DFT results

Crystal, Space group, System, Functional, Remark, Result, experiment
Pb5Zr2Ti3O15 (PZT 40/60), "Cmm2, #35", -, HSE, -, volume 13.7 Å³ per atom, -
SrPd3Zn2, P6/mmm, (21-30) surface, r²SCAN, -, surface energy γ 1.24 J/m2, -
Hf4NiGa intermetallic, "P4/mcc, #124", (001) facet, r²SCAN, -, workfunction 4.23 eV, -
MoTi8La7Sb8O48, "P312, #149", (10-10) facet, r²SCAN, may be polar, surface energy γ 1.10 J/m2, -
VCrAlC (vanadium chromium aluminum carbide), "P-3m1, #164", (10-10) facet, r²SCAN, -, surface energy γ 2.08 J/m2, -
BaGe2O5 (barium digermanate), "Cmce, #64", -, r²SCAN+rVV10, -, heat of formation -2.32 eV atom⁻¹, -
MgSb2O6, P-31m, -, HSE, -, calculated lowest direct bandgap 4.47 eV; ρ_calc 5.75 g/cm³; energy relative to competing phases 66 meV per atom, "MgSb2O6 (P42/mnm): band gap = 4.05 eV (powder, UV-vis diffuse reflectance); MgSb2O6 (byströmite, P42/mnm): density = 5.99 g/cm³ (calculated from X-ray cell)"
scheelite thorium orthogermanate, -, -, r²SCAN+rVV10, -, ρ_calc 8.05 g/cm³; energy relative to competing phases 1 meV per atom; cohesive energy (E_coh) 6.71 eV atom⁻¹, "density = 7.98 g/cm³ (scheelite (α), directly measured density)"
LaTh3S4 (lanthanum thorium sulfide), "C2/m, #12", -, r²SCAN, 99% if the elements aren't told apart, Wulff area ratio A_{hkl}/A_total for the dominant form 66 %, -
CaSnTe2, R-3m, -, r²SCAN, -, magnetic moment per atom 0.00 Bohr magnetons per atom, -
Ce3GeO8, "I-42m, #121", -, r²SCAN, -, surface oxygen vacancy formation energy 2.18 eV, -
PrIrBr (praseodymium iridium bromide), "P-3m1, #164", -, r²SCAN+D4, 4f moments left out, magnetic moment per atom 0.00 Bohr magnetons per atom, -
CuHg2InSe4 (copper mercury indium selenide), "I-42m, #121", -, HSE06+D3, -, calculated band gap Eg 0.37 eV, -
SrNi2Ga5, Immm, -, r²SCAN, -, magnetic moment per atom 0.00 Bohr magnetons per atom, -
Mn3FeGe2 (manganese iron germanide), "Cm, #8", -, r²SCAN, -, volume 13.7 Å³ per atom, -
Cs2AgBiF6 (cesium silver bismuth fluoride), "Fm-3m, #225", "(100) facet, against: InP", "band alignment (HSE06, as a correction to r²SCAN+rVV10)", about 1.3 eV more on a face of like energy, "HSE06 valence band offset (hole barrier) from InP -0.48 eV; barrier height min(Φe, Φh) from InP at the HSE06 level -0.48 eV", -
SnHgCu2TeS3, "Cm, #8", (20-1) facet, r²SCAN, -, surface energy γ 0.36 J/m2, -
Pd2In intermetallic, "Pnma, #62", (210) facet, r²SCAN, -, workfunction 4.56 eV, -
LuBi(BO3)2, R-3, (10-14) surface, r²SCAN+rVV10, -, surface energy γ 0.79 J/m2, -
Al15CoSb12As4, "R3m, #160", -, HSE, -, calculated band gap Eg 0.00 eV, -
Cu2ZnSnTe3Se, P1, -, HSE, -, calculated lowest direct bandgap 0.73 eV; calculated band gap with SOC 0.44 eV, -
magnesium aluminium oxide spinel, "Fd-3m, #227", -, r²SCAN+rVV10, -, calculated lowest direct bandgap 6.19 eV, -
TiV2O4 (titanium vanadium oxide), "P-1, #2", -, r²SCAN+U, -, magnetic moment per atom 0.00 Bohr magnetons per atom, -
Na3Au2Sn intermetallic, "Fmm2, #42", (001) facet, r²SCAN, -, surface energy γ 0.44 J/m2, -
YMoO3, Pnma, -, r²SCAN, -, volume 12.1 Å³ per atom, -
Co2MnSn intermetallic, "Fm-3m, #225", interstitial carbon, r²SCAN, sensitive to the k-mesh, C–host binding energy for a single guest atom -1.87 eV, -
YAlO3, P63cm, -, "PBEsol, at the ground state's structure", -, estimated energy separation from the Ce³⁺ 5d state to the conduction band minimum -0.26 eV, -
Hf2Mn intermetallic, "Fd-3m, #227", nonmagnetic calculation, r²SCAN, -, B0 149 GPa, -
Ba2ZnN2, I4/mmm, "ion: Li, by: interstitial, directions: 1", "r²SCAN (on a learned potential's structures, which DFT didn't relax again where its forces were small, with any size correction from that potential's own relaxations)", -, lowest energy barrier for long-range migration of interstitial Li 0.592 eV, -
Sr2TaN3 (strontium tantalum nitride), "C2/c, #15", -, r²SCAN+rVV10, -, heat of formation -1.40 eV atom⁻¹, -
Li4MnW3O12 (lithium manganese tungsten oxide), "P1, #1", neutral oxygen monovacancy, r²SCAN+U, -, vacancy-induced Δμ_tot 0.00 μB, -
VNi intermetallic, "P4/mmm, #123", -, r²SCAN, -, heat of formation -0.18 eV atom⁻¹, -